DFT results

At the DFT-PBE level, hcp yttrium in P6_3/mmc (remark: without LO-TO splitting) shows a highest optical phonon frequency at Γ of 150 cm^-1. At the DFT-PBE level, monoclinic aluminum niobate ((001) biaxial strain, ε = -1.5%) (remark: without LO-TO splitting) shows a highest optical phonon frequency at Γ of 906 cm^-1. According to DFT-PBEsol, Pd (palladium) in I4/mmm has a volume per atom of 15 Å^3/atom. In the lab, Pd (Fm-3m) shows a volume of 14.71 Å³/atom (diffraction). At the PET-OMAD-S (machine-learned potential) level, C40 molybdenum disilicide (under uniaxial strain of +2.4% in the [1-100] direction, other dimensions fixed) shows a lowest optical phonon frequency at Γ (imaginary shown as negative) of 180.3 cm^-1.